Simulation summary

Q: What does PET-OMat-S (machine-learned potential) give for the indium gallium aluminum nitride In$_{2}$GaAl$_{2}$N$_{5}$ [#44]?
A: The θ$_{D}$ from elastic constants is 560.0 K.

Task: estimate the PBE result for the (110) surface plane of palladium nickel silicide PdNiSi$_{2}$ [#99] (9.1 Å thick layer) (remark: doubtful: it includes the strain energy of another functional's geometry).
Answer: γ$_{surf}$ 0.87 J m-2

Q: What does PBEsol give for the (11-20) surface of ZnSiN2 [P3m1] (7.6 Å film)?
A: The ionisation energy is 5.25 eV.

Task: estimate the PBEsol result for the (11-20) surface of Mn2IrCoGe2 [P-6m2] (8.3 Å film).
Answer: workfunction 4.82 eV

Task: estimate the GLLB-SC result for the (110) surface plane of zincblende SiGe (7.9-Å-thick slab passivated with hydrogen).
Answer: computed minimum vertical band gap 1.962 eV

Task: estimate the r2SCAN+D3(BJ) result for the (11-20) surface of CsBrF6 [R-3] (11.9 Å film) (remark: doubtful: it includes the strain energy of another functional's geometry).
Answer: γ$_{surf}$ 0.11 J m-2

Q: What does PBEsol give for PdPtSn$_{8}$ intermetallic [#21]?
A: The volume is 23.5 A^3/atom.

Q: What does PBE give for a (11-20)-oriented film of Ag (ca. 7 Å thick, outermost silver exchanged for indium)?
A: The workfunction is 4.09 eV.

Q: What does PBE give for the (11-20) surface plane of delafossite InCuO$_{2}$ [#166] (8.4 Å thick layer)?
A: The ionisation energy is 4.59 eV.

Q: What does PW91 give for Zr$_{2}$HfCN$_{2}$ [#42] (remark: doubtful: the k-mesh, or the interpolation on it, may be too coarse)?
A: The density of states within about 0.4 eV of the Fermi energy is 0.247 states/eV per atom.

Task: estimate the PET-MAD-S 1.6 (machine-learned potential) result for LaRhO3 [Pnma].
Answer: volume 12.5 A^3/atom
In the lab, it shows a volume of 12.43 Å³/atom (294 K, diffraction).

Q: What does PBE give for germanium-site gallium in GeSi$_{4}$ [#12] (on 1 of 6 sublattice sites)?
A: The a-axis length is 6.759 Å, the unit-cell edge length b is 3.905 Å, the lattice parameter c is 16.17 Å, the average distance from the dopant site to its 4 nearest neighbors is 2.436 Å and the relative change in volume per atom is 0.069 %.